{"formula": "orthorhombic W3MoS2Te6", "sg": "Pmm2", "case": "neutral S_Mo defect, 48 atoms per supercell", "xc": "HSE06", "calculated largest energy gap near the Fermi level [eV]": 0.327, "calculated E_LUMO − E_HOMO [eV]": 0.327}
{"formula": "monoclinic In2AlP3", "sg": "P21", "case": "neutral V_P defect (next to 3 Al and 1 In), 24 atoms per supercell", "xc": "HSE06", "calculated largest energy gap near the Fermi level [eV]": 0.428, "calculated E_LUMO − E_HOMO [eV]": 0.000}
{"formula": "triclinic CsHSe", "sg": "P-1", "case": "neutral H_i defect, 36 atoms per supercell", "xc": "r2SCAN", "calculated largest energy gap near the Fermi level [eV]": 2.381, "calculated E_LUMO − E_HOMO [eV]": 0.819}
{"formula": "monoclinic Ag2In2STe3", "sg": "C2", "xc": "HSE06", "calculated largest energy gap near the Fermi level [eV]": 1.046, "calculated E_LUMO − E_HOMO [eV]": 1.046}
{"formula": "trigonal Eu2H3Cl", "sg": "P-3m1", "case": "I_Cl defect, 1 out of 4", "xc": "HSE06", "calculated largest energy gap near the Fermi level [eV]": 1.496, "calculated E_LUMO − E_HOMO [eV]": 1.496, "total spin moment per cell [μ_B]": 56, "largest single-site spin moment (m_max) [μ_B]": 6.826}
{"formula": "Zn2SiO4", "sg": "I-42d", "xc": "DD-RSH-CAM", "calculated largest energy gap near the Fermi level [eV]": 6.932, "calculated E_LUMO − E_HOMO [eV]": 6.932, "measured": "Zn2SiO4 (willemite, R-3): band gap 5.4 eV"}
{"formula": "Sc6InAlN8", "sg": "Cm", "case": "neutral Sc vacancy (site 5 of 6), 32-atom cell", "xc": "r2SCAN", "calculated largest energy gap near the Fermi level [eV]": 1.495, "calculated E_LUMO − E_HOMO [eV]": 0.000}
{"formula": "orthorhombic Ba5In4S7Te4", "sg": "Imm2", "xc": "DD-RSH-CAM+SOC", "calculated largest energy gap near the Fermi level [eV]": 2.296, "calculated E_LUMO − E_HOMO [eV]": 2.296, "measured": "band gap 2.13 eV (optical absorption edge)"}
{"formula": "trigonal Se", "xc": "evGW0@r²SCAN", "calculated largest energy gap near the Fermi level [eV]": 1.318, "calculated E_LUMO − E_HOMO [eV]": 1.318, "measured": "band gap 1.79 eV (hexagonal (grey, metallic), 300 K)"}
{"formula": "monoclinic Y6ScAlN8", "sg": "P2/m", "xc": "vdW-DF2", "calculated largest energy gap near the Fermi level [eV]": 0.334, "calculated E_LUMO − E_HOMO [eV]": 0.334}
{"formula": "monoclinic ScGa5Al2N8", "sg": "Cm", "case": "neutral V_N defect (site 4 of 8), 32 atoms per supercell", "xc": "HSE06", "remark": "doubtful: a missing or small moment may come from starting with too little spin, or none", "calculated largest energy gap near the Fermi level [eV]": 2.184, "calculated E_LUMO − E_HOMO [eV]": 0.000}
{"formula": "monoclinic CsAlTe3", "sg": "P21/c", "case": "Rb_Cs defect, 1 out of 8", "xc": "EV93", "calculated largest energy gap near the Fermi level [eV]": 1.711, "calculated E_LUMO − E_HOMO [eV]": 1.711}